Al2AsSb (space group Cm), Cm order with 61% unlike pairs
functional: PBE
volume: 26.7 A^3/atom

CaCdO2 (space group P4/mmm), +3.6% biaxial strain in the (001) plane
functional: PBE
volume: 14.5 A^3/atom

trigonal Ga2BAs3 (space group P3m1, trigonal), 1 GPa
functional: SevenNet-0 (machine-learned potential)
volume: 19.7 A^3/atom

monoclinic CoAgTe4 (space group P2/m, monoclinic), -0.75% biaxial strain parallel to (001)
functional: rev-vdW-DF2
volume: 24.6 A^3/atom

orthorhombic Pd3Zn3As2 (space group Pmm2, orthorhombic)
functional: PBEsol
volume: 15.0 A^3/atom

trigonal YGa2Al3N6 (space group P3m1, trigonal)
functional: PET-OMAD-S (machine-learned potential)
volume: 11.9 A^3/atom

tetragonal PbSnSeTe (space group P4/mmm, tetragonal), -2% biaxial strain parallel to (001)
functional: PET-OMat-S (machine-learned potential)
volume: 30.7 A^3/atom

silicon-III
functional: LDA
volume: 17.8 A^3/atom
measured: volume 18.26 Å³/atom (diffraction)